DFT results

| formula | symmetry | system | method | remark | result | lab value |
|---|---|---|---|---|---|---|
| NiIn3 | Immm | - | GGA-PBEsol | - | N(E) within ~0.2 eV of EF 0.447 states/eV per atom | - |
| VReSe4 | P-6m2 | - | DFT-LDA | - | N(E) within ~0.2 eV of EF 0.939 states/eV per atom; maximum site-projected spin moment 0.000 μ_B | - |
| AgRu3Si2 | P6/mmm | - | vdW-DF-cx | - | formation enthalpy 0.21 eV per atom | - |
| NaLiCu2Te2 | P-3m1 | - | PET-OMat-S (machine-learned potential) | - | minimum optical phonon frequency ω_min at the Γ point (imaginary modes negative) 32.26 cm^-1 | - |
| gamma-CuI | F-43m | - | GGA-PBEsol | - | polycrystalline shear modulus in the Voigt-Reuss-Hill approximation 16.99 GPa; VRH Young's modulus 45.63 GPa; single-crystal elastic constant C11 61.24 GPa; single-crystal elastic constant C12 42.08 GPa; single-crystal elastic constant C44 24.92 GPa | C11 = 45.1 GPa (sphalerite), C12 = 30.7 GPa (sphalerite), C44 = 18.2 GPa (sphalerite) |
| Ga4NPAs2 | R3m | - | DFT-LDA | doubtful: it includes the strain energy of another functional's geometry | formation enthalpy -0.24 eV per atom | - |
| Hf2VSe6 | P-3m1 | - | MS2 | doubtful: it includes the strain energy of another functional's geometry | formation enthalpy -1.08 eV per atom | - |
| ScVC2 | R-3m | +1.5% biaxial strain in (0001), no Poisson relaxation | GGA-PBE | - | avg. NN distance rNN 2.175 Å; shortest V nearest-neighbour distance 2.135 Å; maximum first-shell bond length around vanadium 2.135 Å | - |
| 4H-ZnS | P63mc | (0001) in-plane biaxial strain of -0.8% | PET-OMat-S+D3(BJ) (machine-learned potential) | - | V/N 19.3 A^3/atom | unstrained ZnS (4-layer polytype, P63mc): volume = 19.81 Å³/atom (diffraction) |
| SnSiO4 | F-43m | on the lattice of TiSiO4 | HSE | - | calculated min. direct gap 5.520 eV | - |
| NiCoCu2In2 | P-6m2 | keeping the NiAgCu2In2 lattice | GGA-PBE | - | avg. NN distance rNN 2.654 Å; ⟨dNN⟩ (Co site, 11-fold coordination) 2.826 Å | - |
| Bi3InS3Se3 | R3m | +2% biaxial strain in the (001) plane, other dimensions held | PBE0 | - | calculated band gap Eg 1.55 eV | - |
| BaMnS3 | P63/mmc | - | PET-OMat-S (machine-learned potential) | - | formation enthalpy -1.20 eV per atom | - |
| CoNi3Ge2Si2 | Pm | - | GGA-PBE | doubtful: it includes the strain energy of another functional's geometry | formation enthalpy -0.39 eV per atom | - |
| CaMgCoF6 | P-31c | - | PBE+U | - | calculated gap between occupied and unoccupied bands at the sampled k-points (may overestimate the band gap, reported as 0 below 0.1 eV) 3.63 eV | - |
| AlB7N8 | Cm | - | CHGNet 0.3.0 (machine-learned potential) | - | V/N 6.4 A^3/atom | - |
| CdI2-type VTe2 | - | - | vdW-DF-C09 | without LO-TO splitting | highest Γ-point phonon frequency 263 cm^-1 | - |
| Pt5SSe6Te3 | P3m1 | - | r2SCAN+D3(BJ) | doubtful | c lattice constant 26.10 Å | - |
| Pb2Hf2P3Cl3 | P-6m2 | - | PET-MAD-S 1.6 (machine-learned potential) | - | V/N 23.2 A^3/atom | - |
| ordered WSe0.5Te1.5 | P3m1 | at 1.5 GPa | PBE+D3(BJ) | - | change in cell volume -2.737 % | - |
| Chevrel-phase Mo6TlS8 | - | - | GFN1-xTB (tight binding) | - | V/N 20.3 A^3/atom | - |
| SnPtSe4 | - | 2D sheet | revPBE | - | CBM depth below vacuum 4.53 eV | - |
| NiZnGa4 | C2/m | (001) in-plane biaxial strain of -0.75% | GGA-PBEsol | - | maximum first-shell bond length around zinc 2.671 Å; strain perpendicular to the (001) plane 0.740 % | - |
| ordered Mg0.375Zn0.625O | Cm | -1.5% axial strain in the [100] direction | GGA-PBEsol | - | maximum first-shell bond length around oxygen 1.995 Å; mean lateral strain ε_lat 0.499 % | - |